Simulation summary

Measurements on TaIrTe4 (Pmn21) find a = 3.77, b = 12.421, c = 13.184 Å (single crystal, 113 K, single-crystal X-ray diffraction, on the paper's own axes). DFT (r2SCAN) gives Td-tantalum iridium telluride (axes a < b < c) (remark: without dispersion, so weakly bound layers or chains may lie too far apart) an a of 3.825 Å, a lattice constant b of 12.603 Å and a c of 14.023 Å. DFT (r2SCAN) predicts that Ca/Ta co-substituted GaN in the layered hexagonal phase, kept flat, with cation-site fractions of 4.17% and 2.08%, respectively (stress-free, one quasi-random Ga45Ca2TaN48 cell) (remark: not checked against measurements) has a lattice constant a of 3.339 Å and a lattice parameter c of 4.724 Å. DFT (r2SCAN) predicts that layered hexagonal AlN alloyed with Ga (83.3% of the cation sublattice), flat layers imposed (stress-free, one quasi-random Ga40Al8N48 cell) has a lattice constant a of 3.299 Å and a lattice parameter c of 4.653 Å. DFT (LDA) gives polar orthorhombic (Pca21) Hf<sub>0.5</sub>Zr<sub>0.5</sub>O<sub>2</sub> with Ce on 6.25% of the cation sites ((111) film at -2% biaxial strain, one quasi-random Hf15Zr15Ce2O64 cell) (remark: not checked against measurements) a lattice constant a of 5.162 Å, a b of 4.997 Å and a lattice parameter c of 5.019 Å. r2SCAN+rVV10 predicts that the perovskite modification of KNbO<sub>3</sub> ((001) film at +1% biaxial strain, space group Amm2, pseudocubic axes a ≤ b) (remark: not checked against measurements) has an a of 4.047 Å, a lattice constant b of 4.047 Å, a c of 3.955 Å, a unit-cell volume per formula unit (V/Z) of 64.77 Å³ and a mean interoctahedral B–X–B bond angle of 171.3 °. DFT (r2SCAN) predicts that wurtzite Al0.75Sc0.25N with Ca on 8.33% of the cation sites and Zr on 8.33% of the cation sites (stress-free, one quasi-random Al28Sc12Zr4Ca4N48 cell) (remark: not checked against measurements) has a lattice constant a of 3.339 Å and a lattice parameter c of 5.045 Å. DFT (r2SCAN) gives Ni<sub>4</sub>Ca<sub>4</sub>Ge<sub>3</sub> (space group Cmcm) (axes a < b < c) an a of 4.152 Å, a lattice constant b of 10.347 Å and a c of 19.676 Å. DFT (LDA) predicts that B1-phase AlN with Y occupying 50% of cation sites (stress-free, one quasi-random Al24Y24N48 cell) (remark: not checked against measurements) has a lattice constant a of 4.528 Å. DFT-PBEsol predicts that wurtzite BeO with Mg on 4.17% of the cation sites (stress-free, one quasi-random Be46Mg2O48 cell) (remark: not checked against measurements) has a lattice constant a of 2.718 Å and a lattice parameter c of 4.400 Å. DFT-PBEsol predicts that layered hexagonal AlN alloyed with B (2.08% of the cation sublattice), flat layers imposed (stress-free, one quasi-random Al47BN48 cell) (remark: not checked against measurements) has a lattice constant a of 3.281 Å and a lattice parameter c of 4.168 Å. r2SCAN+rVV10 gives zincblende AlN with 4.17% Cr cation substitution (stress-free, one quasi-random Al46Cr2N48 cell) (remark: not checked against measurements) a lattice constant a of 4.373 Å. r2SCAN+rVV10 gives wurtzite-type GaN with gadolinium substituted on 8.33% of the cation sites ((0001) film at +1% biaxial strain, one quasi-random Ga44Gd4N48 cell) (remark: not checked against measurements) a lattice constant a of 3.267 Å and a lattice parameter c of 5.186 Å. r2SCAN+rVV10 gives layered hexagonal (held flat) Al0.75Sc0.25N with Be on 4.17% of the cation sites and O on 4.17% of the anion sites (stress-free, one quasi-random Al34Sc12Be2N46O2 cell) (remark: not checked against measurements) a lattice constant a of 3.381 Å and a lattice parameter c of 4.254 Å. DFT (LDA) predicts that B1-phase AlN with Nd occupying 8.33% of cation sites (stress-free, one quasi-random Al44Nd4N48 cell) (remark: not checked against measurements) has a lattice constant a of 4.155 Å. DFT (LDA) gives rutile TiO<sub>2</sub> codoped with 2 In_Ti and 1 Mo_Ti per 8 f.u. (lowest arrangement found, stress-free, space group Imm2, the ideal rutile cell's axes a ≤ b) (remark: not checked against measurements) an a of 4.670 Å, a lattice constant b of 4.670 Å, a c of 3.022 Å, a unit-cell volume per formula unit (V/Z) of 32.92 Å³ and a maximum deviation from 90° of the angles between lattice vectors of 2.3 °. DFT (LDA) predicts that perovskite-phase SrTiO<sub>3</sub> with Ca occupying 7 of the Sr sites in 8 formula units (one quasi-random cell, stress-free, space group Pm, pseudocubic axes a ≤ b ≤ c) (remark: not checked against measurements) has an a of 3.771 Å, a lattice constant b of 3.783 Å, a c of 3.785 Å, a unit-cell volume per formula unit (V/Z) of 53.99 Å³, a mean interoctahedral B–X–B bond angle of 154.6 ° and a maximum deviation from 90° of the angles between lattice vectors of 0.9 °. r2SCAN+rVV10 gives zinc blende GaN (stress-free) a lattice constant a of 4.489 Å. DFT-PBEsol gives perovskite NaNbO3 (stress-free, space group R3c, pseudocubic axes a ≤ b ≤ c) (remark: functionals give different space groups) an a of 3.909 Å, a lattice constant b of 3.910 Å, a c of 3.910 Å and a unit-cell volume per formula unit (V/Z) of 59.74 Å³. DFT (LDA) gives rutile TiO<sub>2</sub> with 1 Mg_Ti and 1 V_O per 8-f.u. cell (lowest arrangement found, (001) film at +2% biaxial strain, space group Cm, the ideal rutile cell's axes a ≤ b) (remark: not checked against measurements) an a of 4.657 Å, a lattice constant b of 4.657 Å, a c of 2.915 Å, a unit-cell volume per formula unit (V/Z) of 31.60 Å³ and a maximum deviation from 90° of the angles between lattice vectors of 1.5 °. DFT (r2SCAN) gives N-doped Pca2₁ Hf<sub>0.5</sub>Zr<sub>0.5</sub>O<sub>2</sub> with N substituting on 6.25% of the anion sublattice and compensating O vacancies on 3.12% of O sites (stress-free, one quasi-random Hf16Zr16O58N4 cell) (remark: not checked against measurements) a lattice constant a of 5.229 Å, a b of 5.074 Å and a lattice parameter c of 5.094 Å. DFT-PBEsol gives Hf-substituted rutile TiO<sub>2</sub> (1 Hf_Ti per 8-f.u. cell) ((001) film at 0% biaxial strain, space group C2/m, the ideal rutile cell's axes a ≤ b) (remark: not checked against measurements) an a of 4.631 Å, a lattice constant b of 4.631 Å, a c of 2.977 Å, a unit-cell volume per formula unit (V/Z) of 31.92 Å³ and a maximum deviation from 90° of the angles between lattice vectors of 0.7 °. r2SCAN+rVV10 predicts that polar orthorhombic (Pca21) Hf0.5Zr0.5O2 with Tm on 18.8% of the cation sites and compensating vacancies on 4.69% of the O sites (stress-free, one quasi-random Hf13Zr13Tm6O61 cell) (remark: not checked against measurements; the polar phase is strongly distorted) has a lattice constant a of 5.243 Å, a b of 5.088 Å and a lattice parameter c of 5.130 Å. DFT-PBEsol predicts that In-doped SrTiO<sub>3</sub> perovskite with 1 In on Ti sites and 1 interstitial hydrogen per 8 f.u. (lowest arrangement found, stress-free, space group P1, pseudocubic axes a ≤ b ≤ c) (remark: not checked against measurements) has an a of 3.874 Å, a lattice constant b of 3.907 Å, a c of 4.020 Å, a unit-cell volume per formula unit (V/Z) of 60.83 Å³, a mean interoctahedral B–X–B bond angle of 166.6 ° and a maximum deviation from 90° of the angles between lattice vectors of 0.2 °. DFT-PBEsol gives Al<sub>0.75</sub>Sc<sub>0.25</sub>N in the zinc blende structure with calcium occupying 18.8% of the cation sites and compensating vacancies at 6.25% of the nitrogen sites (stress-free, one quasi-random Al27Sc12Ca9N45 cell) (remark: not checked against measurements) a lattice constant a of 4.631 Å.